Computed values

Crystal & Space group & Functional & V/N [Å^3/atom] & measured \\
\hline
As3 Fe4 La8 N12 Si1 Ti4 & Pm & DFT (r2SCAN) & 16.0 & - \\
B8 Rh6 Y3 Zr4 & P6/mmm & DFT (r2SCAN) & 13.8 & - \\
Co8 Ge1 & I4/mmm & DFT (r2SCAN) & 11.2 & - \\
Ba2 Cr1 N4 Sc1 & P$\bar{1}$ & DFT (r2SCAN) & 17.1 & - \\
Ge1 Ni1 O6 W1 & P2/c & r2SCAN+U & 10.2 & - \\
YTaF8 & Pc & r2SCAN+rVV10 & 12.4 & - \\
Ag1 Cu2 O4 P1 & P2/c & r2SCAN+rVV10 & 12.7 & - \\
Mg2 N4 Si1 Zn2 & P6$_3$cm & DFT (r2SCAN) & 11.3 & - \\
Ag1 O5 V2 & Pmmn & r2SCAN+U & 12.4 & - \\
Mn4 O10 V1 & P4$_2$/mnm & r2SCAN+U & 9.4 & - \\
Mn3 Ti1 V1 Zr1 & P6$_3$mc & DFT (r2SCAN) & 15.3 & - \\
La1 Mo1 N3 & Pna2$_1$ & DFT (r2SCAN) & 13.1 & - \\
I3 Si1 & R$\bar{3}$ & DFT (r2SCAN) & 45.3 & volume = 40.90 Å³/atom (173 K, diffraction) \\
Cr2 N2 Sc1 & R$\bar{3}$m & DFT (r2SCAN) & 11.1 & - \\
Hf3 N3 Y1 & R3m & DFT (r2SCAN) & 14.1 & - \\
Mo1 O6 Sb1 Sc1 & P2$_1$2$_1$2 & r2SCAN+rVV10 & 13.3 & - \\